DFT results

Crystal; Space group; Theory; Mean atomic volume [Å^3/atom]; lab value
ZrIn3; I4/mmm; r2SCAN meta-GGA; 22.4; -
orthorhombic PtGe4; No. 68; r2SCAN meta-GGA; 17.8; -
orthorhombic Bi2Ga2Al2O9; No. 55; r²SCAN+U; 12.6; -
pyrochlore La2Ti2O7; Fd-3m; r2SCAN meta-GGA; 12.9; La2Ti2O7 (P21): volume = 12.65 Å³/atom (diffraction)
pyrite-type MgSe2; -; r2SCAN meta-GGA; 22.6; -
monoclinic Y5GeTe5; No. 12; r²SCAN+rVV10; 30.8; -
orthorhombic Zr3Ni4Si4; No. 71; r2SCAN meta-GGA; 14.2; -
rhombohedral CdAlSbTe; No. 160; r2SCAN meta-GGA; 32.1; -
chalcopyrite copper indium ditelluride; -; r2SCAN meta-GGA; 30.4; volume = 29.33 Å³/atom (diffraction)
orthorhombic Ge2Te; No. 63; r²SCAN+D4; 28.0; -
orthorhombic Ho3Fe4Ge4; No. 71; r2SCAN meta-GGA; 17.4; -
orthorhombic fluorotribromomethane (CBr3F); No. 62; HSE06+D3; 26.1; -
rhombohedral Sc3AlO6; No. 148; r2SCAN meta-GGA; 11.0; -
cubic Ca6PbO8; No. 225; HSE06 hybrid DFT; 14.7; -
rhombohedral ordered Cd0.2Zn0.8Se0.8S0.2; No. 160; HSE06 hybrid DFT; 23.6; -
L12 NbRu3; -; r2SCAN meta-GGA; 14.5; -